| formula | space group | case | method | remark | result | lab value |
|---|---|---|---|---|---|---|
| ZnSr2Mg | No. 123 | - | DFT-HSE06 | - | θ_D^el 198.0 K | - |
| K2Li2ZrSe4 | C2/m | - | HSE12 | doubtful | electron effective mass 0.50 mₑ | - |
| scheelite-type ScVO4 | I41/a | - | DFT-HSE06 | - | calculated energy band gap 3.9 eV | ScVO4 (I41/amd): optical gap = 3.49 eV (77 K, lowest band of the luminescence excitation spectrum) |
| MnP-type PtGe | No. 62 | (100) in-plane biaxial strain of +1.5%, no out-of-plane cell relaxation | HSE12s+SOC | - | electronic density of states near the Fermi level (within about 0.2 eV) 0.208 states/eV per atom; strain energy E_s 8.059 meV per atom; mean in-plane stress σ_∥ (positive = tensile) 5.104 GPa | - |
| Zn2HfSi | No. 123 | - | PET-OMat-S (machine-learned potential) | - | compression modulus 100 GPa | - |
| Zn4Ag2Au4SrBa | No. 12 | - | DFT-PBEsol | - | heat of formation -0.4 eV per atom | - |
| orthorhombic PtSi | Pnma | -1% uniaxial strain along [001] | MACE-MPA-0 (machine-learned potential) | - | strain energy E_s 0.821 meV per atom; stress along the uniaxial loading direction (positive for tension) -1.726 GPa | - |
| In2CuPSe2 | No. 119 | - | revTPSS | - | cell volume per atom 25 Å3/atom | - |
| Ir2CdGe2 | No. 139 | - | DFT-r2SCAN | without LO-TO splitting | highest Γ-point phonon frequency 330 cm⁻¹ | - |
| Rb3KBr3ClF4 | No. 38 | - | SevenNet-l3i5 (machine-learned potential) | - | heat of formation -1.9 eV per atom | - |
| LiRbTe | No. 187 | - | WC | - | electron effective mass 0.22 mₑ | - |
| SnMo2P | No. 31 | in the unit cell of Mo2AsP | DFT-HSE06 | - | electronic density of states near the Fermi level (within about 0.2 eV) 0.424 states/eV per atom | - |
| CuNaSe | No. 63 | at 4 GPa | MGGAC | - | calculated E_g^dir 2.348 eV | - |
| CdGeN2 | I-42d | - | WC | - | heat of formation -0.2 eV per atom | - |
| Ni2Nb3Ta | No. 42 | - | DFT-PBEsol | - | electronic density of states near the Fermi level (within about 0.2 eV) 1.131 states/eV per atom; shear modulus (VRH average) 70.81 GPa; Hill-averaged Young's modulus 191.4 GPa; Hill-averaged Poisson ratio 0.351; polycrystalline P-wave velocity 5.431 km s⁻¹; polycrystalline transverse sound velocity 2.599 km s⁻¹ | - |
| PtPdSr2 | No. 160 | - | DFT-r2SCAN | - | crystal density 5.866 g/cc; avg. NN distance r_NN 2.898 Å; a 4.471 Å; c-axis length 23.39 Å; mean distance between the platinum site and the 3 closest atoms 2.581 Å | - |
| wurtzite BP | P63mc | +1% uniaxial strain along [11-20] | GFN1-xTB (tight binding) | - | strain energy E_s 1.248 meV per atom; stress along the uniaxial loading direction (positive for tension) 3.324 GPa | - |
| LaK2RbBr6 | No. 146 | in the unit cell of RbK2LaI6 | DFT-HSE06 | - | calculated E_g^dir 5.405 eV | - |
| MgLiKTe2 | No. 156 | - | DFT-HSE06 | - | lowest zone-center optical phonon frequency (negative if imaginary) 56.33 cm⁻¹ | - |
| TiTe2 | No. 186 | - | DFT (LDA) | - | lowest zone-center optical phonon frequency (negative if imaginary) 25.33 cm⁻¹ | - |
| Al10MoNb | No. 149 | - | DFT-r2SCAN | - | bulk resistivity at room temperature 24 μΩ·cm | - |
| TaCs2F4 | No. 69 | - | r²SCAN+D3(BJ) | - | electronic density of states near the Fermi level (within about 0.4 eV) 0.751 states/eV per atom | - |
| ThSrCl6 | No. 148 | shear strain of +2.25% between the [11-20] and [0001] directions | DFT-PBEsol | - | lowest zone-center optical phonon frequency (negative if imaginary) 47.17 cm⁻¹; ε_∞ (isotropic average) 2.951; n_avg (long-wavelength limit, mean over directions) 1.718 | - |
| La4Te2Se2HF3 | Cm | - | DFT-r2SCAN | - | heat of formation -2.8 eV per atom | - |
| ScYNaKTe4 | No. 10 | - | PBEsol+D3(BJ)-ATM | - | cell volume per atom 30 Å3/atom | - |
| CsKHgF6 | P3m1 | - | DFT-HSE06 | - | lowest zone-center optical phonon frequency (negative if imaginary) -628.2 cm⁻¹ | - |
| CuIr | No. 221 | - | DFT-r2SCAN | - | electronic density of states near the Fermi level (within about 0.2 eV) 1.713 states/eV per atom; mean Fermi velocity ⟨v_F⟩ 3.224 10⁵ m/s | - |
| AlInAu2Pd2Ti2 | No. 115 | - | PET-OMat-S (machine-learned potential) | without LO-TO splitting | highest Γ-point phonon frequency 255 cm⁻¹ | - |
| Ag2MgSiTe4 | No. 121 | (100) in-plane biaxial strain of -2% | DFT-HSE06 | - | calculated energy band gap 1.4 eV | - |
| In2SbTe | No. 123 | - | PET-OMAD-S (machine-learned potential) | - | heat of formation -0.2 eV per atom | - |
| VTa2HfC3 | No. 160 | - | DFT-r2SCAN | doubtful | bulk resistivity at room temperature 163 μΩ·cm | - |
| InAl2Y3N6 | No. 12 | in the unit cell of Y3Sc2InN6 | r²SCAN0 | - | calculated energy band gap 3.1 eV | - |